Ag3NaRb2Cs2S4 in Fmm2, on the lattice of Cs2Rb2K3NaS4 by DFT-PBEsol → theoretical smallest direct gap 0.834 eV
Zn7S3Te4 in Imm2 by HISS → theoretical smallest direct gap 1.963 eV
BeKAs in P-6m2 by hybrid DFT (HSE06) → theoretical smallest direct gap 1.835 eV
BiYK2S4 in P2/m, +0.75% uniaxial strain along [100] by GW (G0W0 from r2SCAN) → theoretical smallest direct gap 3.402 eV
AlInMgTe4 in I-4, +2% uniaxial strain along [100] by DFT (r2SCAN) → theoretical smallest direct gap 2.067 eV
γ′-GaSe in R-3m, at 1 GPa by HSE06+D3 → theoretical smallest direct gap 1.715 eV; vs expt.: GaSe (2H epsilon layered hexagonal, P-6m2) at ambient pressure: smallest direct gap 2.02 eV (300 K, optical absorption)
MgPb4S3Se2 in I4mm by DFT-PBEsol → theoretical smallest direct gap 0.518 eV
AgCsTe in P-6m2 by AM05 → theoretical smallest direct gap 0.570 eV
AlInN2 in R-3m, +1.6% biaxial strain in the (11-20) plane by mTASK → theoretical smallest direct gap 3.070 eV; vs expt.: Al0.5In0.5N (alloy, wurtzite, P63mc): optical gap 2.56 eV (film, sputtered on sapphire, degenerate n-type 10^20-10^21 cm-3, Burstein-Moss shifted)
Heusler AlRu2Nb, +0.5% biaxial strain in the (001) plane by hybrid DFT (HSE06) (remark: doubtful) → theoretical smallest direct gap 0.563 eV
Al3Ga4PAs6 in R3m, -3% uniaxial strain along [0001] by DD-r2SCANH → theoretical smallest direct gap 1.670 eV
K2PCl5 in I4mm by r2SCAN+D3(BJ) → theoretical smallest direct gap 3.402 eV